Simulation summary

## chalcopyrite AgGaSe2, (211) surface plane
r²SCAN results
surface energy γ: 0.46 J/m²

## TlBiF4 (space group P21/m), (001) surface
r²SCAN results
E_vac − E_VBM: 6.38 eV

## Y4GeSi3 (space group #25)
r²SCAN results
formation energy: -0.91 eV per atom

## Y3NiGe2 (space group Pnma), (201) surface
r2SCAN+rVV10 results
surface energy γ: 1.42 J/m²

## Ba5In4Te4S7 (space group Imm2)
HSE06+D3 results
theoretical bandgap: 2.15 eV
experiment: band gap 2.13 eV (optical absorption edge)

## Zr-Nb compound ZrNb3 (space group #71)
r²SCAN results
r2SCAN resistivity of a square wire of width 8 nm at 300 K, including any spin-orbit correction: 43.2 micro-ohm cm
Drude momentum relaxation time of electrons at 300 K in r2SCAN, with any spin-orbit coupling correction included: 2.5 fs
phonon contribution to the resistivity at 77 K from Ziman's formula with the r2SCAN functional and any spin-orbit coupling (SOC) correction: 8.51 micro-ohm cm
unscreened plasma frequency (r2SCAN, spin-orbit corrected where applicable): 6.65 eV
temperature coefficient of the phonon-limited resistivity at 300 K (r2SCAN, with any spin-orbit correction): 0.350 % per K
resistivity along the most resistive direction divided by that along the least resistive (r²SCAN, any spin-orbit correction included): 1.33

## Ga4Se3S (space group #186)
r2SCAN+D4 results
formation energy: -0.70 eV per atom

## Zr-Pd-Au compound Zr2Pd2Au (space group #63)
Ziman's formula (on r2SCAN's electron-phonon coupling, with PBEsol's spin-orbit correction) results
temperature coefficient of the phonon-limited resistivity at 300 K (r2SCAN, with any spin-orbit correction): 0.348 % per K

## Hf-W compound HfW7 (space group #123), (201) surface plane
r²SCAN results
surface energy γ: 3.57 J/m²

## η-TiNi3 (space group P63/mmc)
r²SCAN results
bandwidth of hyperbolic dispersion: 0.00 eV
metric chroma (C*): 2
lightness index L*: 86
CIE a*: -1
b* value: -1
minimum plasma energy over polarizations: 1.87 eV

## Bi4Te3Se3 (space group R3m)
AMSET without the carriers' screening of phonons (r2SCAN's bands fitted to HSE06's, with spin-orbit coupling) results
p-type Seebeck coefficient S (10¹⁹ cm⁻³, 600 K, AMSET): 305 μV/K
hole POP scattering rate at 600 K (undoped crystal): 112.5 per ps
fraction of hole scattering due to polar phonons in the pure crystal at 600 K: 79 %
AMSET-predicted p-type electrical conductivity at a carrier density of 10¹⁹ cm⁻³ and T = 600 K: 87 S/cm

## Ba3BP3O12 (space group Ibca), gap: HSE06, wavelength: 589, thickness: 500
an independent-particle absorption spectrum (r2SCAN, shifted to HSE06's gap) results
theoretical absorption onset offset E_onset − Eg: 0.71 eV
optical constant n at 589 nm: 1.64
birefringence value (Δn) at λ = 589 nm: 0.022

## strontium tin oxide (SrSn2O3) (space group #62)
r2SCAN+rVV10 results
magnetization M: 0.00 μB/atom

## Ba2ZnGe2OS6 (space group P-421m), wavelength: 400, thickness: 2000, diameter: 80, bias: 5, gap: HSE06, bands: semilocal
a photodiode's simulation (drift-diffusion, with HSE06's gap and AMSET on r2SCAN's bands) results
remark: for evenly absorbed light, since the calculation absorbs none
photodiode f_3dB: 0.28 GHz
saturation current density J_sat: 51.1 A/cm²

## Pb5Zr3Ti2O15 (space group Cm)
r2SCANh results
ion-clamped dielectric constant: 5.55

## ε-TiO
r²SCAN results
lowest principal value of ρe-ph at 300 K from r2SCAN with any correction for spin-orbit interaction: 23.90 micro-ohm cm

## barium indium phosphide (BaIn2P2) (space group #11), (10-1) surface plane
r²SCAN results
surface energy γ: 0.59 J/m²

## hexagonal Bi2Ge2Te5 (space group #164)
HSE results
remark: without spin-orbit coupling
theoretical bandgap: 0.91 eV

## SiSe2 (space group #14)
r2SCAN+rVV10 results
formation energy: -0.50 eV per atom
experiment: SiSe2 (phase not stated): formation enthalpy -177.6 kJ/mol (single crystal, 298.15 K, fluorine combustion calorimetry)

## chromium tin selenide (Cr4SnSe8) (space group #216)
r²SCAN results
mass per unit volume: 5.23 g/cm^3
energy relative to competing phases: 5 meV per atom
cohesive energy per atom: 3.61 eV per atom
DOS(EF): 0.13 per eV per atom

## manganese tin carbide (Mn3SnC) (space group #221)
r²SCAN results
mass per unit volume: 7.17 g/cm^3
energy relative to competing phases: -27 meV per atom
cohesive energy per atom: 4.21 eV per atom
DOS(EF): 0.77 per eV per atom

## Lu2TiO5 (space group Cmcm)
HSE results
magnetization M: 0.00 μB/atom

## MnMoN2 (space group P63/mmc)
r²SCAN results
volume per atom: 10.0 Å³ per atom

## vanadium germanide (V5Ge) (space group #131)
r²SCAN results
volume per atom: 13.3 Å³ per atom

## Tm-Pd-Al compound Tm6Pd2Al (space group #71)
r²SCAN results
bandwidth of hyperbolic dispersion: 0.00 eV
metric chroma (C*): 2
lightness index L*: 79
CIE a*: 2
b* value: 1
minimum plasma energy over polarizations: 1.51 eV

## 1T-RhTe2
r2SCAN+D4 results
G-modulus: 20 GPa
Young's modulus: 55 GPa

## Ba2NiGa (space group Amm2)
r2SCAN+rVV10, with independent particles results
thin-film extinction coefficient (k) at λ = 193 nm: 1.26
film n at 193 nm: 1.00

## Sr2Co(BO3)2 (space group #12)
r2SCAN+U results
mass per unit volume: 4.65 g/cm^3
energy relative to competing phases: -11 meV per atom

## ScSbTe (space group #62), (210) surface plane
r²SCAN results
surface energy γ: 0.53 J/m²

## silver magnesium aluminum selenide (AgMg2AlSe4) (space group #121)
r2SCAN's bands fitted to HSE06's (with spin-orbit coupling) results
bandgap of the input band structure (HSE06 with SOC): 2.83 eV

## palladium telluride (Pd3Te4) (space group #164), spin-orbit: if heavy
Eliashberg theory (on r2SCAN's linear response, with PBEsol's spin-orbit correction) results
r2SCAN superconducting coherence length in the clean limit, including any spin-orbit correction: 267 nm
r2SCAN λ⟨ω²⟩ with spin-orbit correction where applied: 77 meV²

## rocksalt LaN (space group #225)
r2SCAN+rVV10 results
mass per unit volume: 6.86 g/cm^3
cohesive energy per atom: 6.10 eV per atom
experiment: density 6.73 g/cm³, cohesive energy 1205 kJ/mol (heats of formation)